tin ditelluride (SnTe2) (Fd-3m), -1.5% (001) biaxial strain | DFT (LDA) | mass density: 7.077 g/cm^3 | avg. NN distance rNN: 2.946 Å | minimum first-shell coordination distance d_min of Te: 2.946 Å | longest Te bond length in the first coordination shell: 2.972 Å | out-of-plane strain normal to (001): 1.929 %
Co7Mn (P4/mmm), -1.2% (001) biaxial strain | DFT-PBE | magnetic moment: 1.37 μB per atom
Hf3S7SeZr (Cm), ε_[010] = +2.4%, uniaxial | PBE+D3(BJ) | V/N: 22.3 Å³/atom
AsIn2N (R3m), -3% (0001) biaxial strain | DFT (r2SCAN) | lowest optical phonon frequency at Γ (imaginary shown as negative): 52.39 cm-1
Cu3Ni3Sn2 (R-3m) | PET-OMat-S (machine-learned potential) | elastic stiffness c11: 218.9 GPa | elastic stiffness c12: 113.1 GPa | elastic stiffness c13: 87.50 GPa | elastic stiffness c33: 231.9 GPa | elastic stiffness c44: 27.36 GPa
InNi2PTi2 (R3m) | DFT-PBE | lowest optical phonon frequency at Γ (imaginary shown as negative): 122.7 cm-1
MoS4W (P-6m2), -0.5% (0001) biaxial strain | GW (G0W0@LDA) | calculated energy gap: 1.24 eV; vs experiment: unstrained MoS4W (alloy, P63/mmc): band gap 1.4 eV (photoluminescence at ambient conditions)
wurtzite gallium arsenide (P63mc) | DFT-PBEsol | E_form: -0.30 eV per atom; vs experiment: GaAs (F-43m): formation enthalpy -17 kcal/mol (298 K)
P6Ta5 (P63/mcm) | PW91 (remark: doubtful: it includes the strain energy of another functional's geometry) | E_form: -0.57 eV per atom
B3InN4 (Pmm2) | PBE+D3(BJ) (remark: without LO-TO splitting) | highest optical phonon frequency at Γ: 1570 cm-1
NiWO4 (P2/c), +0.75% biaxial strain in the (001) plane | PET-OMat-S (machine-learned potential) | V/N: 11.3 Å³/atom; vs experiment: unstrained NiWO4 (P2/c): volume 10.65 Å³/atom (diffraction)
O5TiW (Amm2) | DFT-PBE (remark: doubtful: it includes the strain energy of another functional's geometry) | E_form: -2.44 eV per atom
CoFeMnPd (P4mm) | PET-OMat-S (machine-learned potential) | V/N: 13.3 Å³/atom
CoAuGeSi (Pmn21), -3.6% biaxial strain in the (010) plane, other dimensions held | DFT-PBEsol | density of states N(E) averaged over approximately EF ± 0.2 eV: 0.336 states/eV per atom | E_strain: 44.79 meV per atom | ⟨σ∥⟩ (tension positive): -14.76 GPa
silica (SiO2) (P6222), ε_[0001] = +1%, uniaxial | HSE06@PBE | calculated energy gap: 7.51 eV; vs experiment: unstrained SiO2 (amorphous, fused silica): band gap 9.0 eV (298 K)
S6SnTa3 (P63/mcm), -2.4% (11-20) biaxial strain | DFT-PBEsol | out-of-plane strain normal to (11-20): 1.033 %
Ag2BrCl (Imma), +1.2% (001) biaxial strain | PET-MAD-S 1.6 (machine-learned potential) | V/N: 23.0 Å³/atom
AsCa2K2P (P4mm) | DFT-PBE (remark: without LO-TO splitting) | highest optical phonon frequency at Γ: 234 cm-1
fluorite-type CoSi2 (Fm-3m), -0.5% uniaxial strain along [111] | DFT-PBEsol | lowest optical phonon frequency at Γ (imaginary shown as negative): 342.0 cm-1
TaPtS2Se2 (P-3m1), -1% biaxial strain in the (0001) plane | MS2 | density of states N(E) averaged over approximately EF ± 0.2 eV: 0.309 states/eV per atom
HfPtS2Se2 (Pm), under +6.75% shear between [010] and [100] | PBE+D3(BJ) | reciprocal of the direction-averaged inverse hole effective mass: 0.548 mₑ | E_strain: 4.384 meV per atom | shear stress component: 0.969 GPa
ScYAl2O6 (R32) | DFT-PBE | reciprocal of the direction-averaged inverse hole effective mass: 0.940 mₑ
Sr2ZrPbO6 (Amm2), at 2 GPa | DFT-PBEsol | lattice parameter a: 8.299 Å | lattice constant b: 5.893 Å | cell length c: 5.925 Å | mass density: 6.529 g/cm^3 | avg. NN distance rNN: 2.166 Å | average of the 6 shortest interatomic distances from the Pb site: 2.110 Å
S5SeSn6 (Amm2), pressure: 2 GPa | DFT-PBEsol | longest Se bond length in the first coordination shell: 2.920 Å | ΔV/V0: -4.080 %